First-principles data

When A15 trivanadium silicide in No. 223 (under an applied pressure of 9 GPa) is calculated with r2SCAN meta-GGA, the volume is 12 Å³/atom. In experiments on V3Si (Pm-3n) at ambient pressure, the volume is 13.30 Å³/atom (diffraction).

When cubic osmium diselenide in No. 205 is calculated with DFT (PBE), the volume is 18 Å³/atom. Experiment gives OsSe2 (Pa-3) a volume of 17.52 Å³/atom (diffraction).

We ran SevenNet-0 (machine-learned potential) on tetragonal lead(II) titanate (biaxial ε∥ = +1.6%, (001) plane) (remark: doubtful: it relaxed to a cell whose proportions differ from the given one's by over 8%) and found that its volume is 14 Å³/atom. Measurements on unstrained PbTiO3 (P4mm) find a volume of 12.66 Å³/atom (90 K, diffraction).

When LuAsO4 in I41/amd is calculated with DFT (PBEsol), the volume is 13 Å³/atom. When it is measured, the volume is 12.53 Å³/atom (diffraction).

We ran vdW-DF on cubic In3AlN4 in No. 215 and found that its volume is 15 Å³/atom.

We ran PET-MAD-S 1.6 (machine-learned potential) on tetragonal dilithium cyanamide in No. 139 (biaxial ε∥ = +1.5%, (001) plane) and found that its volume is 12 Å³/atom. Experiment gives unstrained Li2CN2 (I4/mmm) a volume of 11.78 Å³/atom (diffraction).

When AlB2-type tantalum diboride in No. 191 is calculated with rSCAN, the volume is 9 Å³/atom. As measured, it has a volume of 8.98 Å³/atom (diffraction).

When tetragonal W2TiTa in No. 123 is calculated with DFT (PBE), the volume is 17 Å³/atom.

We ran DFT (PBEsol) on tetragonal B2AsSb in No. 115 (biaxial ε∥ = +2%, (100) plane) and found that its volume is 16 Å³/atom.

We ran PET-OMat-S (machine-learned potential) on B1 scandium(III) nitride (under an applied pressure of 6 GPa) and found that its volume is 11 Å³/atom. Experiment gives ScN (Fm-3m) at ambient pressure a volume of 11.39 Å³/atom (diffraction).

We ran PET-OMAD-S (machine-learned potential) on β-F2Pb and found that its volume is 17 Å³/atom. In experiments on it, the volume is 18.02 Å³/atom (diffraction).

We ran r2SCAN meta-GGA on tetragonal Ga2Pd2La in No. 139 and found that its volume is 20 Å³/atom.

When ZnGeN2 in R-3m (+1.2% biaxial strain in the (0001) plane) is calculated with DFT (PBE), the volume is 10 Å³/atom. Experiment gives unstrained ZnGeN2 (Pna21) a volume of 11.40 Å³/atom (diffraction).

We ran PET-OMat-S (machine-learned potential) on IrRhPt2 in P3m1 and found that its volume is 15 Å³/atom.

We ran GFN1-xTB (tight binding) on zinc blende aluminium arsenide (+1% axial strain in the [111] direction) and found that its volume is 22 Å³/atom. When unstrained AlAs (F-43m) is measured, the volume is 22.67 Å³/atom (diffraction).

We ran AM05 on HgZnAs in F-43m and found that its volume is 22 Å³/atom.

We ran Tersoff (force field) on zinc blende ZnO (biaxial ε∥ = +2%, (001) plane) and found that its volume is 12 Å³/atom. Experimentally, unstrained ZnO (P63mc) has a volume of 11.90 Å³/atom (293 K, diffraction).

When rock salt sodium fluoride (+2% axial strain in the [111] direction) is calculated with DFT (PBE), the volume is 13 Å³/atom. In the lab, unstrained NaF (Fm-3m) shows a volume of 12.49 Å³/atom (341 K, diffraction).

When perovskite caesium cadmium fluoride is calculated with PW91, the volume is 19 Å³/atom.

We ran DFT (PBEsol) on alpha-quartz silicon(IV) oxide and found that its volume is 13 Å³/atom. Measurements on it find a volume of 12.57 Å³/atom (diffraction).

When Pt2GeSi in P4/mmm is calculated with DFT (PBEsol), the volume is 15 Å³/atom.

When pyrite-type RuS2 in Pa-3 is calculated with DFT (PBEsol), the volume is 14 Å³/atom. Experimentally, it has a volume of 14.72 Å³/atom (diffraction).

We ran DFT (PBEsol) on NaInSe2 in R-3m and found that its volume is 24 Å³/atom. In the lab, NaInSe2 (R-3m) shows a volume of 23.79 Å³/atom (diffraction).

When cubic SbAl3As4 in No. 215 is calculated with DFT (PBEsol), the volume is 25 Å³/atom.

When tetragonal VTaN in No. 129 is calculated with PET-OMAD-S (machine-learned potential), the volume is 11 Å³/atom.

We ran DFT (PBEsol) on trigonal ScIn2N3 in No. 164 and found that its volume is 12 Å³/atom.

When tetragonal iridium disulphide in No. 136 is calculated with PET-MAD-S 1.6 (machine-learned potential), the volume is 18 Å³/atom. In experiments on IrS2 (Pnma), the volume is 16.54 Å³/atom (diffraction).

We ran DFT (PBEsol) on B2 LuAu in Pm-3m and found that its volume is 21 Å³/atom. In the lab, LuAu (Pm-3m) shows a volume of 21.35 Å³/atom (diffraction).

We ran GFN1-xTB (tight binding) on zinc blende aluminum monophosphide in No. 216 (under an applied pressure of 6 GPa) and found that its volume is 20 Å³/atom.

When γ-TiAl in P4/mmm (at 2 GPa) is calculated with EAM (force field), the volume is 17 Å³/atom.

We ran DFT (PBE) on TaMo3 in Cmmm and found that its volume is 16 Å³/atom.

When Al4N3As in R3m is calculated with DFT (PBEsol), the volume is 13 Å³/atom.